According to PBE+D3(BJ), Cs3Bi (space group Fm-3m) (at 2 GPa) has an arithmetic mean of the Voigt and Reuss shear moduli of 7.29 GPa, a Young's modulus (Voigt–Reuss–Hill average) of 19.36 GPa, an elastic constant C11 of 21.21 GPa, an elastic constant C12 of 17.42 GPa and an elastic constant C44 of 16.33 GPa.

At the PET-MAD-S 1.6 (machine-learned potential) level, ordered Sn0.5Si0.5O2 (space group Cmmm) (-0.5% biaxial strain in the (001) plane) shows an energy relative to the unstrained structure of 0.699 meV per atom and an average in-plane normal stress (+ tensile, − compressive) of -2.282 GPa.

According to r²SCAN, ZnSiN2 (space group R3m) has a Debye temperature (elastic) of 690.6 K.

According to GGA-PBEsol, TiWSi4 (space group F222) (-1.6% biaxial strain in the (001) plane) has a longest Ti–neighbour distance in the first coordination sphere of 3.167 angstrom and an out-of-plane strain normal to (001) of 1.029 %.

According to SevenNet-l3i5 (machine-learned potential), ZrPtNi2Si4 (space group Pm) (remark: doubtful: it relaxed to a cell whose proportions differ from the given one's by over 8%) has an atomic volume of 14.4 Å³/atom.

According to DFT-LDA, BaPI (space group Cc) (+2.4% biaxial strain in the (010) plane) has a calculated direct band gap of 0.269 eV.

According to GGA-PBEsol, Ga3Al2BN6 (space group Cm) has an atomic volume of 10.1 Å³/atom.

According to PBE+D3(BJ), Cd3Ga2SnO8 (space group Cm) (+2.4% biaxial strain in the (001) plane, other dimensions held) has an electron effective mass of 0.14 mₑ.

At the PET-OMAD-S (machine-learned potential) level, WMo3 (space group Cmmm) (-4.5% uniaxial strain along [010]) shows an atomic volume of 15.2 Å³/atom.

At the SevenNet-l3i5 (machine-learned potential) level, Hf2RuN3 (space group P-3m1) shows an atomic volume of 11.3 Å³/atom.

According to SevenNet-l3i5 (machine-learned potential), TiMo (space group Cmmm) (+1% uniaxial strain along [010], other dimensions held) has an energy relative to the unstrained structure of 1.202 meV per atom and an applied uniaxial stress (σ > 0 for tension) of 2.374 GPa.

According to SevenNet-l3i5 (machine-learned potential), CaSnZn2O4 (space group C2/m) (remark: without LO-TO splitting) has a top zone-centre optical mode of 450 cm^-1.

At the r²SCAN level, IrSi (space group Pm-3m) (on the lattice of CoSi) shows a D(E) averaged from about 0.2 eV below to about 0.2 eV above EF of 0.864 states/eV per atom and a ⟨vF⟩ of 4.263 10⁵ m/s.

According to PBE+D3(BJ), KAuF4 (space group I4/mcm) has a calculated band gap Eg of 2.29 eV.

According to GGA-PBEsol, ZrS2 (space group Fm-3m) has a ⟨vF⟩ of 3.524 10⁵ m/s.

According to PBE+D3(BJ), AuBiO2 (space group P4mm) has a ρ_calc of 11.78 g/cm^3, a nearest-neighbor distance averaged over all atoms of 2.307 angstrom and a lattice parameter a of 4.035 angstrom.

At the PET-MAD-S 1.6 (machine-learned potential) level, ZrPtSi2 (space group Pmc21) shows an atomic volume of 16.5 Å³/atom.

According to PET-OMat-S (machine-learned potential), In2Ga3AlN6 (space group Cm) has a compression modulus of 149 GPa.

At the SevenNet-l3i5 (machine-learned potential) level, NaBiOTe (space group P4/nmm) shows a ΔEf of -0.79 eV/atom.

As measured, In2O3 (R-3c) has a volume of 12.61 Å³/atom (diffraction). According to MACE-MPA-0 (machine-learned potential), In2O3 (space group P-421c) has an atomic volume of 16.1 Å³/atom.

At the HSE06@PBE level, AlOCl (space group Pmmn) (-2% uniaxial strain along [100]) shows a calculated band gap Eg of 7.33 eV.

At the GGA-PBEsol level, KWN2F (space group P4/mmm) (on the lattice of RbWN2F) shows a D(E) averaged from about 0.2 eV below to about 0.2 eV above EF of 0.320 states/eV per atom.

According to PET-OMat-S+D3(BJ) (machine-learned potential), CsAuBr2Cl (space group Cm) has an atomic volume of 33.0 Å³/atom.

At the GGA-PBEsol level, MgZnO2 (space group R-3m) shows a harmonic average of the effective mass of holes over crystal directions of 1.167 mₑ.

At the GGA-PBEsol level, LiPdGa2 (space group Fm-3m) (+0.8% biaxial strain in the (001) plane) shows a lowest optical phonon frequency at Γ (imaginary shown as negative) of 144.0 cm^-1.

In the lab, BaCl2 (Fm-3m) shows a volume of 32.95 Å³/atom (diffraction). At the GGA-PBE level, hexagonal BaCl2 shows an atomic volume of 30.0 Å³/atom.

At the GGA-PBEsol level, Hf3SnO8 (space group Cmmm) (remark: doubtful) shows a harmonic average of the effective mass of holes over crystal directions of 0.822 mₑ.

At the PET-OMat-S+D3(BJ) (machine-learned potential) level, VCl2I2 (space group Cmmm) shows a ΔEf of -1.04 eV/atom.

At the SevenNet-0 (machine-learned potential) level, LaYGa2O6 (space group P-3m1) (remark: without LO-TO splitting) shows a top zone-centre optical mode of 697 cm^-1.

At the GFN1-xTB (tight binding) level, InGa5P3As3 (space group P3m1) shows a compression modulus of 65 GPa.

According to GGA-PBE, ordered Zr0.25Ti0.75Si (space group Cmc21) has a ΔEf of -0.79 eV/atom.

Experiment gives Co (P63/mmc) an ordered moment of 1.71 μB (powder, for Co). At the WC level, hcp Co (space group P63/mmc) shows a D(E) averaged from about 0.2 eV below to about 0.2 eV above EF of 0.838 states/eV per atom, a ⟨vF⟩ of 3.779 10⁵ m/s, a spin polarisation near the Fermi level of -59.29 % and a largest single-site spin moment (m_max) of 1.620 μ_B.